Within r2SCAN+D3(BJ)-ATM, the Y_La defect in tetragonal Zn2ScLa in P4/mmm (on 1 of 8 sublattice sites) is found to have a density of states within about 0.4 eV of the Fermi energy of 0.838 states/eV per atom.
Within LDA, the (010) surface of SrCaGa2 in Amm2 (6.2 Å film) is found to have a density of states within about 0.2 eV of the Fermi energy of 0.487 states/eV per atom.
monoclinic Ta7Se12 in C2/m was studied in r2SCAN+D3(BJ), where its density of states within about 0.4 eV of the Fermi energy equals 0.460 states/eV per atom.
Within LDA, an isolated sheet of monoclinic ZrTeSe4 in P2/m (1-layer-thick film) (remark: doubtful: it includes the strain energy of another functional's geometry) is found to have a formation energy of -0.60 eV/atom.
Within HSE03+SOC, the (010) surface of BaCa2Au2 in Cmc21 (14.6 Å film) (remark: doubtful: it includes the strain energy of another functional's geometry) is found to have an E_surf of 0.49 J/m2.
Within r²SCAN, monoclinic ordered RbK0.5Na0.5CuAs in Pm is found to have an arithmetic mean of the Voigt and Reuss shear moduli of 8.10 GPa, a Young's modulus (Voigt–Reuss–Hill average) of 21.45 GPa, an ω_max(Γ) of the simulation cell of 279.6 cm^-1, an enthalpy of mixing ΔH_mix from the Ama2 end members RbKCuAs and RbNaCuAs of -4.639 meV atom⁻¹, a Voigt-Reuss-Hill Poisson ratio ν_VRH of 0.325 and a polycrystalline longitudinal sound velocity of 2.891 km s⁻¹.
Within r²SCAN, the W_Fe defect in L12 GaFe3 in Pm-3m (on 1 of 24 sublattice sites) is found to have a density of states within about 0.4 eV of the Fermi energy of 0.485 states/eV per atom, a near-EF spin polarization of -17.69 %, a net magnetic moment of the simulation cell (spin only) of 54.75 μB and a highest spin moment of any atom of 2.661 μB.
SrI2 in Pbca was studied in HSE, where its a-axis lattice constant equals 8.002 Å, its length of lattice vector b equals 15.60 Å, its length of lattice vector c equals 8.266 Å, its ρ equals 4.397 g/cm³, its average nearest-neighbor distance equals 3.332 Å and its shortest interatomic distance equals 3.303 Å. When SrI2 (Pbca) is measured, a = 7.896, b = 15.268, c = 8.251 Å (diffraction, on the paper's own axes) and the density is 4549 kg/m³ (298 K).
Within GGA-PBEsol, the Si_N defect (6-fold site) in orthorhombic TaLaN2O in Pmc2_1 (on 1 of 16 sublattice sites) is found to have a net magnetic moment of the simulation cell (spin only) of 1 μB and a highest spin moment of any atom of 0.230 μB.
Within PET-OMat-S (machine-learned potential), SrScCuSeTe2 in Cmcm is found to have a wavenumber of the lowest-lying optical phonon at the Brillouin zone centre (negative if imaginary) of 50.86 cm^-1.
Within r2SCAN+D3(BJ), tetragonal Zn5ZrMg4 (110) in P4/mmm (t_film = 4.5 Å) (remark: doubtful) is found to have a density of states within about 0.2 eV of the Fermi energy of 0.516 states/eV per atom.
orthorhombic SnZnNbTi in Pmmm was studied in r2SCAN+SOC, where its density of states within about 0.4 eV of the Fermi energy equals 0.480 states/eV per atom.